With PBEsol, we obtain for D024 HfPd3 [P6_3/mmc, #194] a unit-cell parameter a of 5.587 Å and a unit cell dimension c of 9.163 Å. Measurements on it find a = 5.606, c = 9.211 Å (TiNi3 type). Calculations on Br5Pb2Rb [I4/mcm, #140] with optB86b-vdW yield a unit-cell parameter a of 8.423 Å and a unit cell dimension c of 14.364 Å. Measurements on Br5Pb2Rb (I4/mcm) find a = 8.43, c = 14.5 Å (K3_4). Calculations on neodymium vanadate (NdVO4) [I4_1/amd, #141] with PBE yield a unit-cell parameter a of 7.419 Å and a unit cell dimension c of 6.459 Å. In the lab, it shows a = 7.331, c = 6.436 Å (zircon, powder XRD Rietveld). With r2SCAN, we obtain for α-Al2O3 [R-3c] a unit-cell parameter a of 4.759 Å and a unit cell dimension c of 12.995 Å. As measured, Al2O3 (R-3c) has a = 4.758 Å. Calculations on K2S5Sn2 [C2/c, #15] with r2SCAN0 yield a unit-cell parameter a of 11.106 Å, a unit-cell parameter b of 7.834 Å, a unit cell dimension c of 11.580 Å and a unit-cell angle β of 108.45 degrees. Calculations on franklinite (zinc ferrite) with revPBE yield a unit-cell parameter a of 8.564 Å. In the lab, it shows a = 8.416 Å (spinel). Calculations on BiClO2Pb [Cmcm, #63] with r2SCAN yield a unit-cell parameter a of 5.653 Å, a unit-cell parameter b of 12.504 Å and a unit cell dimension c of 5.596 Å. Experimentally, BiClO2Pb (Cmcm) has a = 5.627, b = 12.425, c = 5.575 Å (diffraction, on the paper's own axes). Calculations on InRbS2 [C2/c, #15] with PBE yield a unit-cell parameter a of 11.314 Å, a unit-cell parameter b of 11.314 Å, a unit cell dimension c of 15.860 Å and a unit-cell angle β of 100.30 degrees. Experiment gives it a = 11.065, b = 11.064, c = 15.58 Å (single crystal, 153 K, single-crystal X-ray diffraction, on the paper's own axes).